Computed values

Compound & Symmetry & Case & Functional & Remark & Result & measured \\
\hline
3R-WS$_{2}$ & No. 160 & - & G0W0@r²SCAN, with spin-orbit coupling where it matters, at 300 K & - & hole DOS effective mass (G0W0) 0.67 m_0 & - \\
triclinic CuWO4 & P-1 & gap: G0W0, wavelength: 193, period: 100, width: 30, height: 150 & Meep, on r²SCAN+U with the gap of VASP's G0W0@r²SCAN & - & wire-grid PER at 193 nm 23.7 dB; WGP transmittance at 193 nm 28 % & - \\
AgAuAs$_{2}$Te$_{2}$ & No. 14 & - & r²SCAN+rVV10 & - & cell volume per atom 25.7 A^3/atom & - \\
As$_{3}$N & No. 166 & - & r²SCAN+rVV10 & - & cell volume per atom 19.3 A^3/atom & - \\
(10$\bar{1}$)-oriented Sc$_{6}$GeSe$_{5}$ surface & No. 12 & - & r2SCAN & - & surface energy per unit area 0.60 J m⁻² & - \\
Sc$_{3}$P$_{2}$Te & No. 194 & spin-orbit: if heavy & Ziman's formula (on r²SCAN's electron-phonon coupling, with PBEsol's spin-orbit correction) & - & phonon-limited TCR at 300 K (r2SCAN, including any SOC correction) 0.401 % per K & - \\
cristobalite-type BPO$_{4}$ & - & temperature: 300, mass of: P, mass: 74.9 & Boltzmann equation in the hybrid HSE06, with P's mass set to 74.9 & - & average κ$_{L}$ at 300 K (HSE06 BTE, one element's mass modified) 48.49 W m-1 K-1; lattice thermal conductivity along the most conductive direction at 300 K from the Boltzmann transport equation (HSE06, atomic mass of one element changed) 53.21 W m-1 K-1; lattice thermal conductivity along the least conductive direction at 300 K (BTE, HSE06, atomic mass of one element changed) 39.03 W m-1 K-1; κ$_{ph}$ along the most conductive direction divided by κ$_{ph}$ along the least conductive at 300 K (Peierls–Boltzmann equation, HSE06, one element's mass artificially changed) 1.36; average isotopically pure lattice thermal conductivity at 300 K (BTE, HSE06, atomic mass of one element changed) 48.62 W m-1 K-1; phonon ⟨Γ/ω⟩ at 300 K (HSE06, BTE, modified mass for one element) 0.72 % & - \\
CsCu3Se2 & C2/m & - & DD-r²SCANH with spin-orbit coupling & - & theoretical E$_{g}$ 1.28 eV & - \\
Ti$_{3}$Fe$_{2}$Ga & No. 227 & - & a learned potential, quasi-harmonic to first order, on a structure that the potential relaxed and DFT didn't & - & average linear thermal expansion coefficient at 300 K (machine-learning potential) 10.2 ppm/°C; average linear CTE (300–1000 K, MLIP) 10.9 ppm/°C; thermodynamic Grüneisen parameter at 300 K computed with a machine-learned interatomic potential 1.65; (∂P/∂T)_V at 300 K from a machine-learned interatomic potential 4.37 MPa/K; linear thermal expansion coefficient along the a axis at 300 K from a machine-learning potential 10.2 ppm/°C; b-axis CTE at 300 K (ML potential) 10.2 ppm/°C & - \\
HfCuSi & Pnma & (101) surface & PBEsol & - & E$_{vac}$ − E$_{F}$ 4.61 eV & - \\
MnSeO$_{3}$ & No. 62 & - & r²SCAN+U & - & formation enthalpy -1.44 eV atom⁻¹ & MnSeO3 (amorphous): formation enthalpy = -165.9 kcal/mol (298 K, solution calorimetry) \\
ScCoGe & P-62m & - & r2SCAN & - & bulk modulus 117 GPa & - \\
(011)-oriented Cs$_{2}$CdGeTe$_{4}$ surface & No. 29 & - & r²SCAN+rVV10 & perhaps lowered by a distortion & surface energy per unit area 0.35 J m⁻² & - \\
Rb2Si2O5 & P21/c & - & r2SCAN & - & cell volume per atom 17.3 A^3/atom & - \\
CaYFeO4 & Cmc21 & - & r²SCAN+U & - & formation enthalpy -2.92 eV atom⁻¹ & - \\
MgV$_{2}$O$_{4}$ & No. 141 & - & r2SCAN & - & theoretical E$_{g}$ 0.67 eV & - \\
BeGa$_{2}$S$_{4}$ & No. 82 & - & r²SCAN+rVV10 & - & cell volume per atom 18.9 A^3/atom & - \\
CsHgScSe$_{3}$ & No. 156 & gap: HSE06, wavelength: 2000, thickness: 500 & r2SCAN & - & theoretical E$_{P}$ at the smallest direct gap 3.21 eV & - \\
Be$_{14}$SnTe$_{16}$ & No. 111 & temperature: 300 & Boltzmann equation in PET-MAD, on a structure that the potential relaxed and DFT didn't & - & isotropic average of the lattice thermal conductivity κ$_{l}$ at 300 K from MLP-based BTE calculations 15.72 W m-1 K-1; lattice thermal conductivity along the most conductive direction at 300 K from the Boltzmann transport equation with a machine-learned potential 18.61 W m-1 K-1; lattice thermal conductivity along the least conductive direction at 300 K (BTE, machine-learned potential) 9.94 W m-1 K-1; κ$_{L}$,max/κ$_{L}$,min at 300 K (MLIP, BTE) 1.87; average isotopically pure lattice thermal conductivity at 300 K (BTE, machine-learning potential) 18.98 W m-1 K-1; avg. phonon linewidth/frequency (300 K, BTE, ML potential) 0.40 % & - \\
ZrSeS$_{2}$ & No. 11 & - & r²SCAN+rVV10 & - & cell volume per atom 21.7 A^3/atom & - \\
CaLa(O$_{2}$)$_{2}$F & No. 8 & - & r2SCAN & - & cell volume per atom 12.5 A^3/atom & - \\
CsKSb & No. 62 & - & r²SCAN+rVV10 & - & formation enthalpy -0.59 eV atom⁻¹ & - \\
CaPbLuTaO6 & P21 & (10-2) surface & r2SCAN & - & surface energy per unit area 1.18 J m⁻² & - \\
Ru$_{4}$Nb$_{10}$O$_{7}$ & No. 123 & - & HSE06 & - & theoretical E$_{g}$ 0.00 eV & - \\
ilmenite LiNbO$_{3}$ & - & - & HSEsol & - & theoretical E$_{g}$ 5.60 eV & LiNbO3 (R3c): optical gap = 3.72 eV (single crystal, undoped) \\
Ti$_{4}$C$_{3}$N & No. 166 & - & r2SCAN & - & modulus of rigidity (G) 211 GPa; elastic modulus 502 GPa & - \\
Ta2Nb2V7Ge & P-3m1 & - & r2SCAN & - & r2SCAN resistivity of a square wire of width 8 nm at 300 K 119.2 micro-ohm cm & - \\
MgWO$_{4}$ & No. 12 & gap: own, wavelength: 589, thickness: 500 & r²SCAN with independent particles and r²SCANh's gap, at long wavelengths & - & n(0) (IPA) 2.02; Δn(ω→0) in the IPA 0.071 & MgWO4 (P2/c): refractive index = 2.016 (at 1064 nm, middle principal value, prisms) \\
La$_{4}$Be$_{5}$B$_{11}$O$_{27}$F & No. 1 & - & r²SCAN+rVV10 & - & modulus of rigidity (G) 119 GPa; elastic modulus 290 GPa & - \\
rocksalt BaSe & - & - & HSE06 & - & theoretical E$_{g}$ 2.81 eV & band gap = 3.42 eV (NaCl structure, 2 K, indirect, X-Gamma) \\
PaTcGe & Pnma & - & anisotropic Eliashberg theory in PBEsol & - & superconducting critical temperature T$_{c}$ (anisotropic Migdal–Eliashberg) 0.3 K & - \\
MgBeS$_{2}$ & No. 33 & - & r2SCAN & - & net magnetization 0.00 Bohr magnetons per atom & - \\